Calculated properties

compound & space group & system & method & result & measured \\
\hline
Sc$_{4}$Pt$_{3}$Ag & R-3m, #166 & Ta$_{\mathrm{Sc}}$ center (8-fold site), 1 in 16 & r2SCAN & a-axis length 4.686 Å; lattice constant c 22.98 Å; average bond length at the dopant site (8 nearest neighbors) 2.748 Å; relative change in volume per atom 0.310 % & - \\
Ba$_{2}$IrAgN & P4/mmm, #123 & - & r2SCAN & a-axis length 5.804 Å; lattice constant c 3.774 Å & - \\
LiInW2O8 & C2/c & P substituting for O (site 4 of 4), 1 in 32 & HSE06 & a-axis length 9.715 Å; unit-cell parameter b 11.79 Å; lattice constant c 4.996 Å; average bond length at the dopant site (3 nearest neighbors) 2.409 Å; relative change in volume per atom 2.655 % & - \\
Sr$_{2}$Pd & I4/mmm, #139 & Pt$_{\mathrm{Pd}}$ center, 1 in 9 & r2SCAN & a-axis length 3.788 Å; lattice constant c 14.44 Å; average bond length at the dopant site (8 nearest neighbors) 3.187 Å; relative change in volume per atom -0.347 % & - \\
CdCN$_{2}$ (cadmium cyanamide) & R-3m, #166 & - & r2SCAN & a-axis length 3.547 Å; lattice constant c 14.55 Å & a = 3.532, c = 14.555 Å (diffraction) \\
Ti$_{3}$Sn & Pm-3m, #221 & Ga$_{\mathrm{Sn}}$ center, 1 in 8 & r2SCAN & a-axis length 4.137 Å; average bond length at the dopant site (12 nearest neighbors) 2.864 Å; relative change in volume per atom -1.281 % & - \\
Ba$_{5}$Sb$_{4}$ & P2$_{1}$/c, #14 & - & r2SCAN & a-axis length 10.06 Å; unit-cell parameter b 9.161 Å; lattice constant c 9.116 Å & - \\
BaIn3Bi2 & C2/m & - & r2SCAN & a-axis length 17.14 Å; unit-cell parameter b 5.735 Å; lattice constant c 9.785 Å; ρ 7.452 g/cm3; mean nearest-neighbour distance 3.155 Å; angle between the a and c axes of the conventional cell 123.5 degrees & - \\
TiIrCo$_{4}$ & F-43m, #216 & - & PBEsol & a-axis length 6.558 Å & - \\
Ti$_{2}$InAl & P4/mmm, #123 & Nb$_{\mathrm{Ti}}$ center, 1 in 16 & r2SCAN & a-axis length 2.899 Å; lattice constant c 8.343 Å; average bond length at the dopant site (12 nearest neighbors) 2.923 Å; relative change in volume per atom 0.117 % & - \\
PdAu$_{3}$ & P6$_{3}$/mmc, #194 & Li$_{\mathrm{Pd}}$ center, 1 in 6 & r2SCAN & a-axis length 5.705 Å; lattice constant c 4.766 Å; average bond length at the dopant site (12 nearest neighbors) 2.853 Å; relative change in volume per atom -0.406 % & - \\
reidite (ZrSiO4) & I41/a & As substituting for Si, 1 in 4 & HSE06 & a-axis length 4.797 Å; lattice constant c 10.49 Å; average bond length at the dopant site (4 nearest neighbors) 1.806 Å; relative change in volume per atom 2.835 % & - \\
FrRbCu2Te2 & Cm & - & r2SCAN & a-axis length 14.49 Å; unit-cell parameter b 4.380 Å; lattice constant c 6.780 Å; ρ 5.476 g/cm3; mean nearest-neighbour distance 2.844 Å; angle between the a and c axes of the conventional cell 103.3 degrees & - \\
Ga$_{3}$AlSiO$_{8}$ & Cm, #8 & P$_{\mathrm{O}}$ center (site 6 of 8), 1 in 16 & HSE06 & a-axis length 12.45 Å; unit-cell parameter b 3.101 Å; lattice constant c 9.512 Å; average bond length at the dopant site (4 nearest neighbors) 2.477 Å; relative change in volume per atom 11.01 % & - \\
Y$_{3}$Rh & Pnma, #62 & - & r2SCAN & a-axis length 7.177 Å; unit-cell parameter b 9.514 Å; lattice constant c 6.391 Å; ρ 5.626 g/cm3; mean nearest-neighbour distance 2.800 Å; shortest nearest-neighbor distance 2.754 Å & a = 7.177, b = 9.466, c = 6.345 Å (powder X-ray diffraction, on the paper's own axes) \\
Zr$_{5}$Ge$_{3}$ & Fmmm, #69 & - & r2SCAN & a-axis length 10.04 Å; unit-cell parameter b 10.05 Å; lattice constant c 12.54 Å & - \\